Calculated properties

## WNCl2 (Imm2, no. 44)
r2SCAN+U+rVV10 results
site magnetic moment (max.): 0.38 μ_B
magnetization: 0.00 T
magnetic energy difference ΔE = E_other − EFM (lowest-energy other order): -35 meV per magnetic atom

## Ba4Zn3Ga5 (P-6m2, no. 187)
r²SCAN results
volume per atom: 28.7 A^3/atom

## NbPdP8 (P-31c, no. 163)
r²SCAN results
volume per atom: 16.1 A^3/atom

## LiScAuSi2 (I-4m2, no. 119)
r²SCAN results
magnetic moment per atom: 0.00 μ_B/atom

## Y4Ir3 (I-43d, no. 220)
r²SCAN results
formation energy from the elements: -0.78 eV/atom

## ZnBe4O5 (P21)
r²SCAN results
density ρ: 3.93 g/cm³
formation energy ΔEcp relative to the most competing phases: 36 meV/atom
atomization energy per atom: 5.76 eV/atom

## Hf3CoCu2Al3 (P-62m, no. 189)
r²SCAN results
modulus of rigidity: 79 GPa
Young's modulus: 201 GPa

## RuAl6 (Cmcm, no. 63)
PBE results
density ρ: 3.93 g/cm³
formation energy ΔEcp relative to the most competing phases: -1 meV/atom
atomization energy per atom: 4.23 eV/atom
N(EF): 0.29 per eV per atom

## Ag6Ge (P63/m, no. 176)
r2SCAN+rVV10 results
volume per atom: 17.0 A^3/atom

## La3AsTe2 (P63/mmc, no. 194)
r²SCAN results
formation energy from the elements: -1.86 eV/atom

## Cs2RbBiF6 (Fm-3m)
r²SCAN results
formation energy from the elements: -2.83 eV/atom

## cubic perovskite RbHgF3
PBE0 results
volume per atom: 19.0 A^3/atom
experiment: volume = 17.86 Å³/atom (diffraction)

## Y3CuGeSe7 (P63, no. 173)
HSE06 results
magnetic moment per atom: 0.00 μ_B/atom

## Li3Ti2VO6 (C2/m, no. 12)
r²SCAN results
magnetic moment per atom: 0.00 μ_B/atom

## Zr2Be3Si (P63/mmc)
PBE results
density ρ: 4.82 g/cm³
formation energy ΔEcp relative to the most competing phases: 180 meV/atom
atomization energy per atom: 5.02 eV/atom
N(EF): 0.60 per eV per atom

## CaMnCoB6 (Imm2, no. 44)
r²SCAN results
bulk modulus B0: 195 GPa